First-principles data

Bi4SeS5(001) (C2/m), top layer half a plane of S, then S and Bi, from the bulk band edges by HSE -> electron affinity 5.20 eV
MnGeO4(010) (Cmmm), top layer O, then MnGeO2, from the bulk band edges by r2SCAN+U -> electron affinity 6.96 eV
C40 CrSi2 (P6222), (10-11) surface, ending in 2 Si over Si, from the bulk band edges by HSE -> electron affinity 3.64 eV
VWO4(110) (I41md), top layer 2 O, then VW, from the bulk band edges by r2SCAN+U -> electron affinity 5.02 eV
V4Co5Sb5(110) (I-4), top layer half a plane of Sb, then Co, from the bulk band edges by r²SCAN -> electron affinity 3.90 eV
calcium indate(100) (Fd-3m), top layer half a plane of Ca, then 2 O, from the bulk band edges by HSE -> electron affinity 2.97 eV
KCaBr3 (Pnma), (100) surface, ending in 2 Br over K, from the bulk band edges by HSE -> electron affinity 2.09 eV
Cu2InAlSe4(101) (I-4), top layer Cu, then Se and Cu, from the bulk band edges by HSE -> electron affinity 4.26 eV
Ba3Sb4O(010) (P21/c), top layer BaSb, then 2 Sb, from the bulk band edges by HSE -> electron affinity 2.72 eV
β-tin selenide(010), top layer Sn, then Se, from the bulk band edges by r2SCAN+rVV10 -> electron affinity 4.01 eV; vs lab value: SnSe (orthorhombic (GeS-type, Pnma)): electron affinity = 4.03 eV ((100) face, photoemission plus optical absorption)
huntite CaMg3(CO3)4(11-23), top layer half a plane of O, then half a plane of C, Ca, half a plane of O, O, O, half a plane of Mg, C, 2 O, 2 O (out of 3 O) and Mg, from the bulk band edges by r²SCAN -> electron affinity 1.29 eV
SrCoRuO6(11-20) (P312), top layer 2 O, then O, from the bulk band edges by r2SCAN+U -> electron affinity 5.95 eV
C16H12MnN2O4(010) (P-1), top layer half a plane of H, then half a plane of H and C, from the bulk band edges by HSE -> electron affinity 2.47 eV
Ba2LaMoO6(11-1) (C2/m), top layer O, then Ba, from the bulk band edges by r2SCAN+U -> electron affinity 1.41 eV
Ag2ZnSiTe4 (I-4), (112) surface, ending in Te over Ag2ZnSi, from the bulk band edges by r2SCAN+rVV10 -> electron affinity 4.84 eV
Mg2CdZn2Se5(010) (Imm2), top layer ZnSe, then CdSe, from the bulk band edges by HSE -> electron affinity 3.98 eV
AgGeTaO5 (C2/c), (001) surface, ending in half a plane of AgGeO over O, from the bulk band edges by HSE -> electron affinity 4.19 eV
Ba2TaMoO6(110) (Fm-3m), top layer 2 O, then Ba2TaMoO2, from the bulk band edges by HSE -> electron affinity 3.13 eV
Sr2PtHfO6(010) (P21/c), top layer 2 O, then Sr2PtHfO2, from the bulk band edges by HSE -> electron affinity 2.89 eV
NbVF6(101) (P-1), top layer half a plane of F, then F, from the bulk band edges by r2SCAN+U -> electron affinity 4.18 eV
Sr2VO(AsO4)2 (Cc), (010) surface, ending in 2 O over Sr and As, from the bulk band edges by HSE -> electron affinity 3.68 eV
YBiO4(111) (P2/c), top layer half a plane of O, then O, half a plane of O and O, from the bulk band edges by HSE -> electron affinity 5.84 eV
orthorhombic zinc germanium nitride(010), top layer N, then ZnGe, from the bulk band edges by HSE -> electron affinity 3.55 eV
Rb3PO4 (Pnma), (010) surface, ending in Rb over O, from the bulk band edges by r²SCAN -> electron affinity -0.73 eV